Simulation summary

According to r2SCAN+D3(BJ), YGeTe3 (P-31m, No. 162) (on the lattice of ScGeTe3) has a theoretical band gap E_g of 0.50 eV.

At the r²SCAN level, YCuNiGe2 (I-4m2) shows a theoretical band gap E_g of 0.00 eV.

At the HSE level, Sn2Pb2SeTe3 (R3m, No. 160) shows a theoretical band gap E_g of 0.52 eV.

According to GW (G0W0 from HSE06), Ca2ScTaO6 (Fm-3m, No. 225) has a theoretical band gap E_g of 5.61 eV.

At the PBEsol+SOC level, PrAuGe (P63mc) shows a theoretical band gap E_g of 0.00 eV.

According to HSE12s, Sc6AlN7 (Immm, No. 71) (+1.6% biaxial strain in the (001) plane, other dimensions held) has a theoretical band gap E_g of 1.33 eV.

At the HSE level, Hg3Zn3Se4Te2 (Cm, No. 8) (at 1.5 GPa) shows a theoretical band gap E_g of 0.84 eV.

According to Hartree-Fock, CdZnAlIn3O8 (R3m, No. 160) has a theoretical band gap E_g of 11.20 eV.

Measurements on Mg0.25Zn0.75O (alloy, wurtzite, P63mc) find a band gap of 3.8 eV (film, 300 K, optical absorption). At the evGW@r2SCAN level, MgZn3O4 (I-42m, No. 121) (-0.5% uniaxial strain along [100]) shows a theoretical band gap E_g of 4.14 eV.

In experiments on unstrained BeS (F-43m), the band gap is 5.5 eV. At the GLLB-SC level, wurtzite BeS (P63mc) (+2% biaxial strain in the (0001) plane, other dimensions held) shows a theoretical band gap E_g of 6.05 eV.

At the HSE level, TiV5 (P-3m1, No. 164) shows a theoretical band gap E_g of 0.00 eV.

According to HSE, B7N4As3 (I-4m2, No. 119) has a theoretical band gap E_g of 0.83 eV.